formula, space group, case, method, calculated band gap [eV], experimental value
ordered In₀.₈Ga₀.₂P, I4̄, -, HISS, 2.11, "In0.8Ga0.2P (alloy, F-43m): band gap 1.54 eV (single crystal, 300 K, direct, absorption)"
Ga₃Al₃Sb₂PAs₃, Cm, "ε_[100] = +3%, uniaxial", HSE06 hybrid DFT, 1.49, -
Ta₂CoAl₃, R3̄m, -, PBEsol+DMFT, 0.00, -
Au₃NiSn₃, R3̄, -, HSE06 hybrid DFT, 0.00, -
V2GaCl6, C2/m, -, PBEsol+DMFT, 0.00, -
Ta₅VCo₁₀, Immm, under biaxial strain of +1.5% in the (001) plane, HSE06 hybrid DFT, 0.00, -
In₅GaAs₂Sb₄, Pm, "ε_[010] = +0.5%, uniaxial", DFT (PBEsol), 0.00, -
V₅IrSi₂, P4̄m2, -, HSE06 hybrid DFT, 0.00, -
MnCoAl, I4mm, -, PBEsol+SOC, 0.00, -
Ba₃Te₂O₉, R3̄m, -, GW (G₀W₀@r²SCAN), 1.85, -
TaPt₃, Pm3̄m, under biaxial strain of +2% in the (110) plane, LAK, 0.00, -
MnFe2Pt2Co5, P4mm, -, r²SCAN+rVV10, 0.00, -
C₁₀H₂₄N₂O₄, C2/m, -, RS-DDH, 7.70, -
Cu₂ZnGaTe₄, I4̄, "uniaxial [100] strain of +1%, laterally clamped", HSEsol, 0.00, -
In₃Ga₄P₆As, R3m, under biaxial strain of +3% in the (0001) plane, HSE06 hybrid DFT, 1.12, -
Zr₃SiAs, Cmcm, -, HISS, 0.00, -
Mg2SbN3, C2/c, -, HSE06 hybrid DFT, 2.71, -
C12H4Sb2Se2, P-1, -, r²SCAN+D3(BJ), 0.00, -
Sn4Ta4TeSe3, I4mm, -2% biaxial strain in the (001) plane, rev-vdW-DF2, 0.00, -
ordered Mg₀.₅Hg₀.₅S, Cm, -, HSE06 hybrid DFT, 2.07, -
TaNbWMo, F4̄3m, "ε_[001] = +0.75%, uniaxial", HSE06 hybrid DFT, 0.00, -
TiNbN2, P4/mmm, -1.6% biaxial strain in the (001) plane, r2SCAN meta-GGA, 0.00, -
CaFeRhP2, I-4m2, -, TM, 0.00, -
FePtSe₄, P2₁/c, in the FeNiSe₄ lattice, PBEsol+DMFT, 0.00, -
Ta₂Pt₂SiGe, Pm, -, HISS, 0.00, -
RaBi₂O₆, P3̄1m, -, r²SCANh, 2.57, -
BaAuSn₃, I4mm, under biaxial strain of -3% in the (001) plane, MVS, 0.00, -
Al₃BN₄, P6̄m2, -, HSEsol, 3.47, -
PtRuCu₂Al₆, P3m1, -, vdW-DF-cx, 0.00, -
LaCuGa₃, I4mm, "uniaxial [110] strain of +2%, laterally clamped", TPSS, 0.00, "unstrained LaCuGa3 (I4mm): band gap 0 eV (a metal, no gap)"
Hg₅SSeTe₃, R3m, under biaxial strain of -1.6% in the (0001) plane, PBEsol+D3, 0.00, -
Ta₃RhFe₂Al₃, P6̄2m, -, r2SCAN meta-GGA, 0.00, -